1. NpO2F2 in R-3m: r2SCAN+rVV10 μ_0M_s 0.15 T
2. amorphous InGaZnO4, P on Ga's site, mean over sites, Fermi level at the valence band's top, against black P and α-Ga: r²SCAN (remark: the same calculation in HSE06 failed its lab check; a learned potential made the glass; only 3 of 6 sites gave a value) formation energy of the defect with charge 0 0.00 eV
3. Fm-3m PbSe(100) on Pa-3 RuTe2(100): r2SCAN+rVV10 with HSE06 band edges (remark: this method missed its lab check) conduction band discontinuity ΔEc (positive if higher in PbSe) -0.43 eV
4. rhombohedral Sc₄Pd₂AuGa intermetallic in R-3m, Mössbauer signal from 197Au nuclei: r²SCAN Au Mössbauer ΔEQ 0.02 mm/s, EFG Vzz (Au) 0.181 ×10²¹ V/m², ηQ(Au) 0.00
5. K2SO3 in P-3m1, electrons: HSE06 with spin–orbit coupling maximum power factor divided by relaxation time at room temperature 15 ×10¹⁰ W/(m K² s), maximum power factor divided by relaxation time at 600 K 24 ×10¹⁰ W/(m K² s), maximum power factor divided by relaxation time at 900 K 26 ×10¹⁰ W/(m K² s)
6. monoclinic iridium silicide (Ir₄Si₅) in P2₁/m, hole carriers: r2SCAN with spin–orbit coupling (remark: The undoped crystal's own electrons and holes change the coefficient by 10 μV/K or more up to 10²¹ per cm³ at 300 K, up to 10²¹ at 600 K and up to 10²¹ at 900 K, and the second set's often at heavier doping and lower temperature too. Those values, of which some even have their sign reversed, hang on the overlap, and on giving electrons and holes the same relaxation time. HSE06 gives these bands no gap) Seebeck coefficient at room temperature and a carrier concentration of 1e+21 cm⁻³ -2 μV K⁻¹
7. orthorhombic V₁₄CrIr intermetallic in Cmmm, Mössbauer signal from 193Ir nuclei: r²SCAN Ir Mössbauer ΔEQ 0.54 mm/s, EFG Vzz (Ir) 3.13 ×10²¹ V/m², ηQ(Ir) 0.89
8. orthorhombic strontium calcium gold silicide (SrCaAuSi₃) in Fmmm: r²SCAN EFG Vzz (Au) 39.5 ×10²¹ V/m², ηQ(Au) 0.04, Au quadrupolar coupling magnitude 523 MHz, highest pure quadrupole resonance frequency of gold 262 MHz
9. ScAg3Au in Cm, 197Au Mössbauer spectrum: r²SCAN Au Mössbauer ΔEQ -1.04 mm/s, EFG Vzz (Au) -9.73 ×10²¹ V/m², ηQ(Au) 0.13
10. KMnIrO6 in P312: r²SCAN mean spins by Hirshfeld partitioning (Mn) 2.47 μB
11. monoclinic rhodium arsenide (RhAs₂) in P2₁/c: GW (G0W0 from r2SCAN) computed E_gap 0.56 eV [measured: optical gap = 1.15 eV (300 K, direct)]
12. orthorhombic Sc₃Sn intermetallic in Pmmn: r²SCAN number of interstitial electrons per formula unit 0.03
13. monoclinic rubidium chloride (Rb₆Cl₅) in C2/m: r2SCAN+rVV10 volume per atom 38.9 Å³/atom
14. triclinic chromium antimonide (CrSb₂) in P-1: r²SCAN computed E_gap 0.00 eV [measured: CrSb2 (Pnnm): band gap = 0.1 eV (single crystal, activated resistivity)]
15. P21 Te2O5(001) on P-6m2 InSe(0001): r2SCAN+rVV10 dipole potential step across the interface 0.06 eV
16. Cr6CN2 in P-31m: r2SCAN with spin–orbit coupling magnetocrystalline anisotropy K 0.090 MJ/m³, magnetocrystalline anisotropy energy 0.0087 meV per magnetic atom